First-principles data

BaLaScZrO6 (space group C2/m) / r²SCAN, harmonic / lowest zone-centre optical mode frequency calculated with r2SCAN (negative if imaginary): 47 cm⁻¹ / highest optical phonon frequency at the Gamma point calculated with r2SCAN without LO/TO splitting: 752 cm⁻¹ / minimum r2SCAN phonon frequency at cell-doubling zone-boundary points (negative if imaginary): 52 cm⁻¹ / largest imaginary phonon frequency (r2SCAN, given as negative, 0 if none): 0 cm⁻¹ / phonon cutoff frequency from r2SCAN: 754 cm⁻¹ / average phonon frequency ⟨ω⟩ calculated with r2SCAN: 297 cm⁻¹
tetragonal Co4Be2GeSi (space group P4/mmm) / r²SCAN, harmonic / lowest zone-centre optical mode frequency calculated with r2SCAN (negative if imaginary): 180 cm⁻¹ / highest optical phonon frequency at the Gamma point calculated with r2SCAN without LO/TO splitting: 477 cm⁻¹ / minimum r2SCAN phonon frequency at cell-doubling zone-boundary points (negative if imaginary): 121 cm⁻¹ / largest imaginary phonon frequency (r2SCAN, given as negative, 0 if none): 0 cm⁻¹ / phonon cutoff frequency from r2SCAN: 477 cm⁻¹ / average phonon frequency ⟨ω⟩ calculated with r2SCAN: 297 cm⁻¹
orthorhombic Li5Zn2Ni3In5O15 (space group Imm2) / harmonic phonons (r²SCAN, with PBEsol+U's Born charges) / lowest zone-centre optical mode frequency calculated with r2SCAN (negative if imaginary): 97 cm⁻¹ / highest optical phonon frequency at the Gamma point calculated with r2SCAN without LO/TO splitting: 582 cm⁻¹ / minimum r2SCAN phonon frequency at cell-doubling zone-boundary points (negative if imaginary): 62 cm⁻¹ / largest imaginary phonon frequency (r2SCAN, given as negative, 0 if none): 0 cm⁻¹ / phonon cutoff frequency from r2SCAN: 661 cm⁻¹ / average phonon frequency ⟨ω⟩ calculated with r2SCAN: 311 cm⁻¹
monoclinic Mg2Pt3O8 (space group C2/m) / r²SCAN, harmonic / lowest zone-centre optical mode frequency calculated with r2SCAN (negative if imaginary): 149 cm⁻¹ / highest optical phonon frequency at the Gamma point calculated with r2SCAN without LO/TO splitting: 694 cm⁻¹ / minimum r2SCAN phonon frequency at cell-doubling zone-boundary points (negative if imaginary): 44 cm⁻¹ / largest imaginary phonon frequency (r2SCAN, given as negative, 0 if none): 0 cm⁻¹ / phonon cutoff frequency from r2SCAN: 722 cm⁻¹ / average phonon frequency ⟨ω⟩ calculated with r2SCAN: 402 cm⁻¹
tetragonal TaV4C5 (space group I4/m) / r²SCAN, harmonic / lowest zone-centre optical mode frequency calculated with r2SCAN (negative if imaginary): 187 cm⁻¹ / highest optical phonon frequency at the Gamma point calculated with r2SCAN without LO/TO splitting: 736 cm⁻¹ / minimum r2SCAN phonon frequency at cell-doubling zone-boundary points (negative if imaginary): -76 cm⁻¹ / largest imaginary phonon frequency (r2SCAN, given as negative, 0 if none): -76 cm⁻¹ / phonon cutoff frequency from r2SCAN: 838 cm⁻¹
1T-MoTe2 / r²SCAN+rVV10, harmonic / lowest zone-centre optical mode frequency calculated with r2SCAN (negative if imaginary): 115 cm⁻¹ / highest optical phonon frequency at the Gamma point calculated with r2SCAN without LO/TO splitting: 255 cm⁻¹ / minimum r2SCAN phonon frequency at cell-doubling zone-boundary points (negative if imaginary): -183 cm⁻¹ / r2SCAN+vdW most imaginary phonon frequency (negative, or 0 if there are no imaginary modes): -183 cm⁻¹ / phonon cutoff frequency from r2SCAN: 256 cm⁻¹ [measured: MoTe2 (P63/mmc): highest zone-centre phonon = 290 cm⁻¹ (micro-Raman)]
tetragonal Ni2B (space group I4/mcm) / r²SCAN, harmonic / lowest zone-centre optical mode frequency calculated with r2SCAN (negative if imaginary): 159 cm⁻¹ / highest optical phonon frequency at the Gamma point calculated with r2SCAN without LO/TO splitting: 498 cm⁻¹ / minimum r2SCAN phonon frequency at cell-doubling zone-boundary points (negative if imaginary): 123 cm⁻¹ / largest imaginary phonon frequency (r2SCAN, given as negative, 0 if none): 0 cm⁻¹ / phonon cutoff frequency from r2SCAN: 568 cm⁻¹ / average phonon frequency ⟨ω⟩ calculated with r2SCAN: 306 cm⁻¹
hexagonal YCuZn4 (space group P-6m2), element: Zn / r²SCAN, harmonic / lowest zone-centre optical mode frequency calculated with r2SCAN (negative if imaginary): 82 cm⁻¹ / highest optical phonon frequency at the Gamma point calculated with r2SCAN without LO/TO splitting: 254 cm⁻¹ / minimum r2SCAN phonon frequency at cell-doubling zone-boundary points (negative if imaginary): 56 cm⁻¹ / largest imaginary phonon frequency (r2SCAN, given as negative, 0 if none): 0 cm⁻¹ / phonon cutoff frequency from r2SCAN: 279 cm⁻¹ / average phonon frequency ⟨ω⟩ calculated with r2SCAN: 144 cm⁻¹
rhombohedral Ca7Si16O39 (space group R3) / r²SCAN, harmonic / lowest zone-centre optical mode frequency calculated with r2SCAN (negative if imaginary): 47 cm⁻¹ / highest optical phonon frequency at the Gamma point calculated with r2SCAN without LO/TO splitting: 1248 cm⁻¹ / minimum r2SCAN phonon frequency at cell-doubling zone-boundary points (negative if imaginary): 41 cm⁻¹ / largest imaginary phonon frequency (r2SCAN, given as negative, 0 if none): 0 cm⁻¹ / phonon cutoff frequency from r2SCAN: 1266 cm⁻¹ / average phonon frequency ⟨ω⟩ calculated with r2SCAN: 502 cm⁻¹
orthorhombic Ba2Hf2Ge3O12 (space group P2_12_12_1) / r²SCAN, harmonic / lowest zone-centre optical mode frequency calculated with r2SCAN (negative if imaginary): 38 cm⁻¹ / highest optical phonon frequency at the Gamma point calculated with r2SCAN without LO/TO splitting: 913 cm⁻¹ / minimum r2SCAN phonon frequency at cell-doubling zone-boundary points (negative if imaginary): 30 cm⁻¹ / largest imaginary phonon frequency (r2SCAN, given as negative, 0 if none): 0 cm⁻¹ / phonon cutoff frequency from r2SCAN: 919 cm⁻¹ / average phonon frequency ⟨ω⟩ calculated with r2SCAN: 354 cm⁻¹
LaHfSi4C2N5 (space group Cmc21) / r²SCAN, harmonic / lowest zone-centre optical mode frequency calculated with r2SCAN (negative if imaginary): 33 cm⁻¹ / highest optical phonon frequency at the Gamma point calculated with r2SCAN without LO/TO splitting: 1001 cm⁻¹ / minimum r2SCAN phonon frequency at cell-doubling zone-boundary points (negative if imaginary): 57 cm⁻¹ / largest imaginary phonon frequency (r2SCAN, given as negative, 0 if none): 0 cm⁻¹ / phonon cutoff frequency from r2SCAN: 1016 cm⁻¹ / average phonon frequency ⟨ω⟩ calculated with r2SCAN: 508 cm⁻¹
tetragonal LiPdH2 (space group P4/mmm) / r²SCAN, harmonic / lowest zone-centre optical mode frequency calculated with r2SCAN (negative if imaginary): -67 cm⁻¹ / highest optical phonon frequency at the Gamma point calculated with r2SCAN without LO/TO splitting: 1174 cm⁻¹ / minimum r2SCAN phonon frequency at cell-doubling zone-boundary points (negative if imaginary): -506 cm⁻¹ / largest imaginary phonon frequency (r2SCAN, given as negative, 0 if none): -506 cm⁻¹ / phonon cutoff frequency from r2SCAN: 1174 cm⁻¹